Computed values

Within DFT-PBEsol, a silver-on-copper substitution (site 1 of 3) in RhCuAl2 [Pmm2, orthorhombic] (1 out of 6) is found to have an electronic density of states near the Fermi level (within about 0.4 eV) of 0.320 states/eV per atom.
the germanium antimonide(001) surface [Fm-3m, cubic] (8.6 Å thick) was studied in DFT (LDA), where its surface formation energy equals 0.5 J/m2.
An aluminum-on-lead substitution in Ge2PbC3 [P3m1, trigonal] (1 out of 4) was studied in DFT-PBE, where its electronic density of states near the Fermi level (within about 0.4 eV) equals 0.215 states/eV per atom.
The (10-10) surface of wurtzite ZnO [P63mc] (8.4 Å film) was studied in PBE+D3(BJ), where its E_vac − E_VBM equals 5.8 eV. As measured, the (10-10) surface of ZnO (P63mc) has an ionisation energy of 8 eV ((10-10) face).
the CoNiCu2Al6(11-20) surface [P3m1, trigonal] (8.1 Å thick) was studied in DFT-PBEsol, where its surface formation energy equals 1.7 J/m2.
Within DFT-PBEsol, the (11-20) surface of LiMoC2 [R-3m] (6.1 Å film) is found to have a surface formation energy of 1.2 J/m2.
CsKB6H6 [F-43m, cubic] was studied in r2SCAN0 (remark: doubtful: it includes the strain energy of another functional's geometry), where its ΔH_mix relative to KB3H3 (Fm-3m) and CsB3H3 (Fm-3m) equals 10.77 meV per atom.
Within DFT-r2SCAN, the orthorhombic ruthenium diboride(100) surface (8.6 Å thick) is found to have an electron work function of 5.0 eV.
the Hf3TiC2N2(110) surface [P4mm, tetragonal] (11.4 Å thick) was studied in DFT-r2SCAN, where its surface formation energy equals 1.6 J/m2.
Mg4SnPbP4 [I-42m, tetragonal] was studied in MACE-MPA-0 (machine-learned potential), where its maximum zone-centre vibrational frequency of the computational cell equals 261.2 cm^-1.
the iridium(IV) oxide(110) surface [Pa-3, cubic] (3.4 Å thick) was studied in DFT-r2SCAN, where its electron work function equals 5.1 eV.
Within DFT-PBE, an oxygen-on-nitrogen substitution (next to 4 Hf, 1 Ti and 1 Zr) in HfZrTiN3 [I4mm, tetragonal] (16.7% O-doped) is found to have a lattice parameter a of 3.170 Å, a c of 13.50 Å, a mean distance between the dopant and its 6 nearest neighbours of 2.294 Å and a volumetric strain based on volume per atom of 0.258 %.
Ta substituting for Nb in NbO2 [I41/a] (1 in 8) was studied in PBE0, where its computed largest spacing between adjacent energy levels near the Fermi level equals 1.788 eV and its computed energy separation between the highest filled and lowest empty states equals 1.536 eV. When NbO2 (distorted rutile, body-centred tetragonal, I41/a) is measured, the band gap is 0.88 eV (film, resistance versus temperature).
Within DFT (LDA), In substituting for Ti (site 2 of 2) in La2Ti2O7 [Cmc21] (1 in 8) is found to have a cell spin magnetic moment of 1 μ_B and a largest local magnetic moment (spin contribution) of 0.482 μ_B.
Within SevenNet-0 (machine-learned potential), Rh3CoNi2 [R32, rhombohedral] is found to have a VRH shear modulus G of 68.99 GPa, an E_Hill of 186.2 GPa, a maximum zone-centre vibrational frequency of the computational cell of 274.6 cm^-1 and a ΔH_mix relative to RhCo (P-6m2) and RhNi (P-6m2) of 5.279 meV per atom.
Within DFT (LDA), a (111) slab of elemental tantalum (approximately 13 Å thick) is found to have an electron work function of 4.3 eV.